Within DFT (LDA), CsNbO3 (R3m) is found to have an atomic volume of 14.1 Å3/atom. Experiment gives CsNbO3 (P21/c) a volume of 18.67 Å³/atom (diffraction).

Within DFT-r2SCAN, Rb2TlTaSe4 (I-42m) is found to have an atomic volume of 34.6 Å3/atom.

Si3C (R3m) was studied in DFT (LDA), where its atomic volume equals 14.0 Å3/atom.

Within DFT-HSE06, SnSi2C (R3m) is found to have an atomic volume of 17.9 Å3/atom.

eta-Hf3N2 (R-3m) was studied in DFT-PBEsol, where its atomic volume equals 13.6 Å3/atom.

Within r2SCAN+rVV10, MgAgAl (Imma) is found to have an atomic volume of 17.9 Å3/atom.

Cr2N (P6_3/mmc) was studied in DFT-r2SCAN, where its atomic volume equals 9.2 Å3/atom. In experiments on Cr2N (P-31m), the volume is 9.97 Å³/atom (diffraction).

InGa3Te2S2 (P3m1) (pressurized to 6 GPa) was studied in vdW-DF3-opt1, where its atomic volume equals 23.3 Å3/atom.

Within DFT-PBEsol, monoclinic AlNbO4 (C2/m) (under biaxial strain of +1% in the (001) plane) is found to have an atomic volume of 11.9 Å3/atom.

LiCa2AgBr6 (R3) was studied in PET-MAD-S 1.6 (machine-learned potential), where its atomic volume equals 28.8 Å3/atom.

CrWCu8 (P2/m) was studied in vdW-DF3-opt1, where its atomic volume equals 11.9 Å3/atom.

NaHClF (Pmn2_1) was studied in AM05, where its atomic volume equals 16.9 Å3/atom.